Simulation summary

formula; symmetry; system; expt.; functional; remark; result
MgPbSeTe; P3m1, No. 156; -; -; PBE0@PBE; -; calculated E_gap 1.94 eV
SiC7; P-43m, No. 215; -; -; GGA-PBE; -; "Hill shear modulus 337.9 GPa; isotropic Young's modulus in the Voigt–Reuss–Hill (VRH) scheme 757.5 GPa; elastic modulus C11 711.1 GPa; elastic modulus C12 144.2 GPa; elastic modulus C44 379.9 GPa"
W2HfCN2; P3m1, No. 156; at 9 GPa; -; r²SCAN; -; "lattice parameter along the a axis 3.039 Å; unit-cell edge length c 7.884 Å; crystallographic density D_x 15.43 g cm⁻³; average distance from each atom to its closest neighbor 2.155 Å; shortest Hf nearest-neighbour distance 2.197 Å; longest Hf–X distance (X = first-shell neighbor) 2.219 Å"
ordered Ta0.25Nb0.75N; Pmm2, No. 25; -; -; r²SCAN; -; "density of states within about 0.4 eV of the Fermi energy 0.084 states/eV per atom; energy relative to the Fmm2 ordering -0.229 meV per atom"
Al3PAs2; I-4m2, No. 119; on the lattice of Ga3PAs2; -; GGA-PBE; doubtful; electron band mass 0.34 m_e
Cs3TaO8; I-42m; on the lattice of Rb3TaO8; -; mBJ; -; calculated E_gap 5.33 eV
ordered InCl0.5I0.5; Amm2, No. 38; +2.4% biaxial strain in the (001) plane; -; rVV10; -; "longest In–X distance (X = first-shell neighbor) 3.762 Å; perpendicular strain ε_⊥ along the (001) normal -1.480 %"
NiAlLa2O6; P4/mmm, No. 123; -0.5% biaxial strain in the (001) plane; -; r²SCAN; doubtful; largest atomic spin magnetic moment 0.465 μ_B
ScYAl2O6; P-3m1; -3% biaxial strain in the (0001) plane, other dimensions held; -; GGA-PBE; -; calculated minimum vertical band gap 4.528 eV
wurtzite mercury telluride; -; -; HgTe (F-43m): volume 34.01 Å³/atom (diffraction); MACE-MPA-0 (machine-learned potential); -; cell volume per atom 37.1 Å^3/atom
lead scandium niobate; Amm2, No. 38; -; -; MACE-MPA-0 (machine-learned potential); without LO-TO splitting; highest phonon wavenumber at q = 0 (without LO–TO splitting) 696 1/cm
Ni3Pt3CoMn; P-4m2, No. 115; -; -; r²SCAN; -; magnetization M 1.18 Bohr magnetons per atom
In2BAs3; P3m1, No. 156; +3% biaxial strain in the (0001) plane; -; PET-OMAD-S (machine-learned potential); -; cell volume per atom 24.2 Å^3/atom
VLiTe2; R-3m, No. 166; -; -; GGA-PBEsol; -; ΔE_f -0.50 eV atom⁻¹
ordered Sn0.25Si0.75O2; Cmmm, No. 65; +1.12% shear strain between [010] and [001]; -; SevenNet-0 (machine-learned potential); -; "E_strained − E_unstrained 0.374 meV per atom; shear stress 1.178 GPa"
AlIn2ScO6; R3, No. 146; -; -; r²SCAN; -; ΔE_f -2.64 eV atom⁻¹
Pb2W; P6_422, No. 181; on the lattice of WSn2; -; GGA-PBE; -; bulk modulus B_0 177 GPa
ordered In0.5Al0.5P; P-4m2, No. 115; -; -; GFN1-xTB (tight binding); without LO-TO splitting; highest phonon wavenumber at q = 0 (without LO–TO splitting) 368 1/cm
AgPd; Pm, No. 6; -; -; r²SCAN; -; density of states within about 0.2 eV of the Fermi energy 0.469 states/eV per atom
M'-type lutetium tantalate; -; +2% biaxial strain in the (001) plane; -; HSE06@PBE; -; calculated E_gap 6.09 eV
CoRu3; Imm2, No. 44; +3% uniaxial strain along [010]; -; GGA-PBEsol; -; "lattice parameter along the a axis 2.638 Å; b-axis length 8.565 Å; unit-cell edge length c 4.517 Å; crystallographic density D_x 11.79 g cm⁻³; average distance from each atom to its closest neighbor 2.601 Å; shortest Co nearest-neighbour distance 2.597 Å"
Sr2SbTaO6; P4/mmm, No. 123; at 8 GPa; -; r²SCAN; -; cell volume per atom 13.6 Å^3/atom
WHf3O8; P-4m2, No. 115; -; -; PET-OMAD-S (machine-learned potential); -; bulk modulus B_0 196 GPa
Zn3PbSe2Te2; Pm, No. 6; -; -; MACE-MPA-0 (machine-learned potential); -; cell volume per atom 30.0 Å^3/atom
FeCoB; Ima2; +3% biaxial strain in the (001) plane; -; GGA-PBEsol; -; cell volume per atom 8.9 Å^3/atom
PdCo; R-3m, No. 166; at 4.5 GPa; PdCo (phase not stated) at ambient pressure: ordered moment 2 μB (for Co, neutron diffraction); GGA-PBEsol; -; "density of states within about 0.2 eV of the Fermi energy 1.064 states/eV per atom; mean Fermi velocity ⟨v_F⟩ 3.626 10⁵ m/s; spin polarization P close to the Fermi level -73.41 %; largest atomic spin magnetic moment 1.866 μ_B"
Ti4CuLiS8; F-43m, No. 216; +1% uniaxial strain along [111]; -; GGA-PBE; -; "E_strained − E_unstrained 0.523 meV per atom; uniaxial stress σ (positive in tension) 0.906 GPa"
ZnK4P2; C222_1, No. 20; +4.5% biaxial strain in the (001) plane, other dimensions held; -; LDA; -; calculated minimum vertical band gap 1.002 eV
LiBGeO4; I-4, No. 82; +4.5% shear strain between [110] and [001]; -; HSE06@PBE; -; calculated E_gap 6.41 eV
TaIrTe4; -; sheet, -0.5% biaxial strain in its plane; -; r²SCAN; -; "average distance from each atom to its closest neighbor 2.696 Å; separation of the outermost nuclei along the surface normal 4.003 Å; shortest Te nearest-neighbour distance 2.646 Å; longest Te–X distance (X = first-shell neighbor) 2.892 Å"
wurtzite InSb; P63mc; -; "InSb (F-43m): shear modulus 22.1 GPa (isotropic average of measured elastic constants); InSb (zincblende, F-43m): Young's modulus 61.9 GPa (isotropic polycrystal average)"; PET-MAD-S 1.6+D3(BJ) (machine-learned potential); -; "Hill shear modulus 20.31 GPa; isotropic Young's modulus in the Voigt–Reuss–Hill (VRH) scheme 52.99 GPa; elastic modulus C11 74.58 GPa; elastic modulus C12 34.03 GPa; elastic modulus C13 25.01 GPa; elastic modulus C33 88.83 GPa"
PdCoSi4; P4/mmm, No. 123; -; -; LDA; -; ΔE_f -0.48 eV atom⁻¹